According to HSE06+D3, Heusler Ru2HfSn has an E_f of -0.99 eV/atom.
According to optB86b-vdW, KI in Fm-3m has a calculated smallest direct band-gap energy Eg,dir of 3.96 eV. As measured, it has a band gap of 6.2 eV (rocksalt).
According to AM05, Ba3GeS5 in Pnma has an average volume per atom of 27.2 Å3/atom. As measured, it has a volume of 27.49 Å³/atom (296 K, diffraction).
At the G0W0 from r2SCAN, plus r2SCAN's shift by spin-orbit coupling level, CaWO4 in I41/a (on the r2SCAN structure) shows a calculated smallest direct band-gap energy Eg,dir of 6.52 eV.